DFT results

Within PET-OMAD-S (machine-learned potential), rock-salt ScAs [Fm-3m] (at 5 GPa) is found to have a longitudinal wave speed cL in a polycrystal of 5.780 km/s, a polycrystalline transverse sound velocity of 3.240 km/s and a Debye temperature from elastic constants of 403.6 K.
When unstrained AlAs (F-43m) is measured, the longitudinal speed of sound is 5.7 km/s (approximate, derived from GaAs/AlAs superlattice line frequencies with elastic model, along growth axis, Raman folded acoustic phonons) and the Debye temperature is 416 K (single crystal). Within PBEsol, aluminum arsenide (AlAs) (+1.5% uniaxial strain along [110]) is found to have a longitudinal wave speed cL in a polycrystal of 5.783 km/s, a polycrystalline transverse sound velocity of 3.279 km/s and a Debye temperature from elastic constants of 381.4 K.
When ZnS (F-43m) is measured, the longitudinal speed of sound is 5.31 km/s (sphalerite, mean value for mineral), the transverse speed of sound is 2.78 km/s (from the shear modulus and density) and the Debye temperature is 315 K (zincblende). Within PBEsol, zincblende zinc sulphide [No. 216] is found to have a longitudinal wave speed cL in a polycrystal of 5.455 km/s, a polycrystalline transverse sound velocity of 2.865 km/s and a Debye temperature from elastic constants of 356.0 K.
Within PBEsol, cubic ordered CsI₀.₂₅Br₀.₇₅ [No. 229] is found to have a longitudinal wave speed cL in a polycrystal of 2.410 km/s, a polycrystalline transverse sound velocity of 1.394 km/s and a Debye temperature from elastic constants of 134.2 K.
antifluorite sodium selenide [No. 225] (+2% biaxial strain in the (001) plane) was studied in PBEsol, where its longitudinal wave speed cL in a polycrystal equals 4.020 km/s, its polycrystalline transverse sound velocity equals 2.380 km/s and its Debye temperature from elastic constants equals 262.7 K.
half-Heusler ScNiSb [No. 216] was studied in PBEsol, where its longitudinal wave speed cL in a polycrystal equals 5.579 km/s, its polycrystalline transverse sound velocity equals 3.268 km/s and its Debye temperature from elastic constants equals 409.2 K.
tetragonal ScAlIn₂ [No. 123] was studied in PBEsol, where its longitudinal wave speed cL in a polycrystal equals 4.494 km/s, its polycrystalline transverse sound velocity equals 2.513 km/s and its Debye temperature from elastic constants equals 305.5 K.
Experiment gives Mg2Ge (Fm-3m) a Debye temperature of 492 K (single crystal, from elastic constants). antifluorite magnesium germanide [No. 225] was studied in PET-OMAD-S (machine-learned potential), where its longitudinal wave speed cL in a polycrystal equals 5.526 km/s, its polycrystalline transverse sound velocity equals 3.357 km/s and its Debye temperature from elastic constants equals 397.6 K.
Within PET-OMat-S (machine-learned potential), cubic WRuSi [No. 216] is found to have a longitudinal wave speed cL in a polycrystal of 5.622 km/s, a polycrystalline transverse sound velocity of 2.606 km/s and a Debye temperature from elastic constants of 343.3 K.
Experimentally, KCl (Fm-3m) has a longitudinal speed of sound of 4.09 km/s, a transverse speed of sound of 2.196 km/s (rock salt, single crystal, 298 K, Hill average of single-crystal elastic constants, ultrasonic pulse) and a Debye temperature of 230 K (approximate). Within PBE, potassium chloride (KCl) is found to have a longitudinal wave speed cL in a polycrystal of 3.914 km/s, a polycrystalline transverse sound velocity of 2.217 km/s and a Debye temperature from elastic constants of 230.8 K.
niningerite (magnesium sulfide) (-1.5% uniaxial strain along [110]) was studied in PBEsol, where its longitudinal wave speed cL in a polycrystal equals 7.578 km/s, its polycrystalline transverse sound velocity equals 4.549 km/s and its Debye temperature from elastic constants equals 580.0 K.
Within PET-OMAD-S (machine-learned potential), L21 HfCu₂Al is found to have a longitudinal wave speed cL in a polycrystal of 4.461 km/s, a polycrystalline transverse sound velocity of 2.110 km/s and a Debye temperature from elastic constants of 290.2 K.
Within PBEsol, tetragonal LaYS₂ [No. 123] is found to have a longitudinal wave speed cL in a polycrystal of 5.356 km/s, a polycrystalline transverse sound velocity of 2.867 km/s and a Debye temperature from elastic constants of 337.7 K.
Within PET-OMAD-S (machine-learned potential), cubic lithium sulfide (at 10 GPa) is found to have a longitudinal wave speed cL in a polycrystal of 8.628 km/s, a polycrystalline transverse sound velocity of 4.894 km/s and a Debye temperature from elastic constants of 695.6 K.
Within PET-OMat-S (machine-learned potential), cubic CoCuAl₂ [No. 225] is found to have a longitudinal wave speed cL in a polycrystal of 6.194 km/s, a polycrystalline transverse sound velocity of 3.221 km/s and a Debye temperature from elastic constants of 463.7 K.
Within PBEsol, Si3GeO8 [Immm] is found to have a longitudinal wave speed cL in a polycrystal of 10.44 km/s, a polycrystalline transverse sound velocity of 6.212 km/s and a Debye temperature from elastic constants of 1013 K.
rhombohedral Nb₂MoB₆ [No. 166] was studied in PBEsol, where its longitudinal wave speed cL in a polycrystal equals 8.910 km/s, its polycrystalline transverse sound velocity equals 5.251 km/s and its Debye temperature from elastic constants equals 834.4 K.
tetragonal AlBP₂ [No. 115] (-2.25% biaxial strain in the (110) plane) was studied in PBEsol, where its longitudinal wave speed cL in a polycrystal equals 9.169 km/s, its polycrystalline transverse sound velocity equals 5.262 km/s and its Debye temperature from elastic constants equals 701.2 K.
Within LDA, TiIn3N4 [Pm-3m] is found to have a longitudinal wave speed cL in a polycrystal of 6.363 km/s, a polycrystalline transverse sound velocity of 3.398 km/s and a Debye temperature from elastic constants of 499.4 K.
α-alane (AlH₃) (-1% biaxial strain in the (10-10) plane) was studied in PBEsol, where its longitudinal wave speed cL in a polycrystal equals 8.295 km/s, its polycrystalline transverse sound velocity equals 5.600 km/s and its Debye temperature from elastic constants equals 920.0 K.
As measured, unstrained ZnO (P63mc) has a longitudinal speed of sound of 6350 m/s. As measured, unstrained ZnO (wurtzite, P63mc) has a transverse speed of sound of 2945 m/s. As measured, unstrained ZnO (zincite, P63mc) has a Debye temperature of 410 K (polycrystal, 298 K, from elastic constants, 99% dense). wurtzite ZnO [P63mc] (-2.25% biaxial strain in the (0001) plane) was studied in PBEsol, where its longitudinal wave speed cL in a polycrystal equals 5.983 km/s, its polycrystalline transverse sound velocity equals 2.527 km/s and its Debye temperature from elastic constants equals 376.6 K.
Within PBEsol, tetragonal ordered KBr₀.₅Cl₀.₅ [No. 123] is found to have a longitudinal wave speed cL in a polycrystal of 3.433 km/s, a polycrystalline transverse sound velocity of 1.916 km/s and a Debye temperature from elastic constants of 198.0 K.
pyrite-type osmium diselenide was studied in PET-OMAD-S (machine-learned potential), where its longitudinal wave speed cL in a polycrystal equals 5.126 km/s, its polycrystalline transverse sound velocity equals 2.983 km/s and its Debye temperature from elastic constants equals 380.1 K.
LiNi3H4 [Pm-3m] was studied in PBE, where its longitudinal wave speed cL in a polycrystal equals 6.357 km/s, its polycrystalline transverse sound velocity equals 3.379 km/s and its Debye temperature from elastic constants equals 606.3 K.
Within PBEsol, cubic ordered Ba₀.₂₅Sr₀.₇₅Cl₂ [No. 221] is found to have a longitudinal wave speed cL in a polycrystal of 4.098 km/s, a polycrystalline transverse sound velocity of 2.062 km/s and a Debye temperature from elastic constants of 225.3 K.
In the lab, unstrained GaAs (F-43m) shows a longitudinal speed of sound of 5.24 km/s, a transverse speed of sound of 3.35 km/s (single crystal, 300 K, piezoelectrically active shear mode) and a Debye temperature of 345 K (calorimetric, low-temperature T^3 limit of the heat capacity). gallium arsenide (GaAs) (+1.5% biaxial strain in the (001) plane) was studied in PBEsol, where its longitudinal wave speed cL in a polycrystal equals 4.816 km/s, its polycrystalline transverse sound velocity equals 2.843 km/s and its Debye temperature from elastic constants equals 329.5 K.
Experimentally, CdO (Fm-3m) has a Debye temperature of 255 K (NaCl structure, diffraction, neutral-atom scattering factors, X-ray Debye-Waller factors). Within PET-OMAD-S (machine-learned potential), rocksalt cadmium oxide is found to have a longitudinal wave speed cL in a polycrystal of 4.975 km/s, a polycrystalline transverse sound velocity of 2.439 km/s and a Debye temperature from elastic constants of 347.3 K.
Measurements on Cu (Fm-3m) find a longitudinal speed of sound of 5 km/s (298 K), a transverse speed of sound of 2320 m/s (A1 (fcc)) and a Debye temperature of 315 K (fcc, 298 K). Within MACE-MPA-0 (machine-learned potential), copper (Cu) is found to have a longitudinal wave speed cL in a polycrystal of 4.681 km/s, a polycrystalline transverse sound velocity of 2.286 km/s and a Debye temperature from elastic constants of 333.5 K.
Within PET-OMAD-S (machine-learned potential), B4As3N [P-43m] is found to have a longitudinal wave speed cL in a polycrystal of 8.316 km/s, a polycrystalline transverse sound velocity of 5.151 km/s and a Debye temperature from elastic constants of 750.2 K.
Experimentally, LuIn3 (Pm-3m) has a Debye temperature of 151 K (single crystal, Grüneisen-Bloch fit to resistivity). cubic LuIn₃ [No. 221] was studied in PET-OMAD-S (machine-learned potential), where its longitudinal wave speed cL in a polycrystal equals 3.095 km/s, its polycrystalline transverse sound velocity equals 1.453 km/s and its Debye temperature from elastic constants equals 170.7 K.
cubic HfZr₃Ni₄Sn₄ [No. 215] was studied in PBEsol, where its longitudinal wave speed cL in a polycrystal equals 5.305 km/s, its polycrystalline transverse sound velocity equals 3.052 km/s and its Debye temperature from elastic constants equals 381.2 K.
In the lab, unstrained ZnSe (F-43m) shows a longitudinal speed of sound of 4.27 km/s (298 K), a transverse speed of sound of 2.46 km/s and a Debye temperature of 278.5 K (from elastic constants, ultrasonic elastic constants at low temperature). zinc-blende ZnSe [F-43m] (+2.25% biaxial strain in the (001) plane) was studied in PBEsol, where its longitudinal wave speed cL in a polycrystal equals 4.319 km/s, its polycrystalline transverse sound velocity equals 2.318 km/s and its Debye temperature from elastic constants equals 272.2 K.